Calculated properties

Within non-SCC DFTB (tight binding), C2Si (P3m1, #156) (-2.4% (0001) biaxial strain) is found to have a lowest optical phonon at the zone centre (negative if imaginary) of 254.6 cm⁻¹.
A two-dimensional crystal of MoSSe was studied in r²SCAN, where its lowest optical phonon at the zone centre (negative if imaginary) equals 123.7 cm⁻¹.
MgCdSc4O8 (magnesium cadmium scandium oxide) (F-43m, #216) was studied in MACE-MPA-0 (machine-learned potential), where its lowest optical phonon at the zone centre (negative if imaginary) equals 119.0 cm⁻¹.
Within revPBE, InF3 (indium fluoride) (Pm-3m, #221) is found to have a lowest optical phonon at the zone centre (negative if imaginary) of 43.06 cm⁻¹.
Within GGA-PBEsol, SrLaGaO4 (strontium lanthanum gallium oxide) (I4mm, #107) (under uniaxial strain of -1% in the [110] direction) is found to have a lowest optical phonon at the zone centre (negative if imaginary) of 90.49 cm⁻¹, a mean electronic relative permittivity of 4.522 and a long-wavelength refractive index (mean over directions) of 2.127. Experimentally, unstrained SrLaGaO4 (tetragonal, I4/mmm) has an electronic permittivity of 4.02 (along c, infrared reflectance). Experimentally, unstrained SrLaGaO4 (alloy, I4/mmm) has a refractive index of 2.053 (along c, ellipsometry at 488 nm).
Within GGA-PBE, alpha-cristobalite-like CO2 is found to have a lowest optical phonon at the zone centre (negative if imaginary) of 152.8 cm⁻¹.
Within GGA-PBEsol, LaOI (P4/nmm, #129) is found to have a lowest optical phonon at the zone centre (negative if imaginary) of 59.27 cm⁻¹, a mean electronic relative permittivity of 4.926, a long-wavelength refractive index (mean over directions) of 2.220 and a birefringence (extraordinary less ordinary index) of -0.158.
Within MACE-MPA-0 (machine-learned potential), ScBi2AlO6 (scandium bismuth aluminum oxide) (R3, #146) is found to have a lowest optical phonon at the zone centre (negative if imaginary) of 70.45 cm⁻¹.
Within PET-OMat-S+D3(BJ) (machine-learned potential), In8Se5S3 (P3m1, #156) is found to have a lowest optical phonon at the zone centre (negative if imaginary) of -30.83 cm⁻¹.
Within SevenNet-0 (machine-learned potential), LaAlSc2O6 (P4/mmm) is found to have a lowest optical phonon at the zone centre (negative if imaginary) of -280.6 cm⁻¹.
FeCuSi4 (iron copper silicide) (R-3m, #166) was studied in PET-OMat-S (machine-learned potential), where its lowest optical phonon at the zone centre (negative if imaginary) equals 112.2 cm⁻¹.
Within PET-MAD-S 1.6 (machine-learned potential), YInN2 (yttrium indium nitride) (R-3m, #166) is found to have a lowest optical phonon at the zone centre (negative if imaginary) of 118.1 cm⁻¹.
Within GGA-PBEsol, YRh3C (yttrium rhodium carbide) (Pm-3m, #221) (under uniaxial strain of +1.5% in the [111] direction) is found to have a lowest optical phonon at the zone centre (negative if imaginary) of 102.3 cm⁻¹.
zinc-blende AlP (F-43m) (+1.5% biaxial strain in the (001) plane) was studied in GFN1-xTB (tight binding), where its lowest optical phonon at the zone centre (negative if imaginary) equals 358.2 cm⁻¹.
D022 TaAl3 (I4/mmm, #139) was studied in EAM (force field), where its lowest optical phonon at the zone centre (negative if imaginary) equals 111.5 cm⁻¹.
Within EAM (force field), Ti5W3 (Im-3m) is found to have a lowest optical phonon at the zone centre (negative if imaginary) of 86.43 cm⁻¹.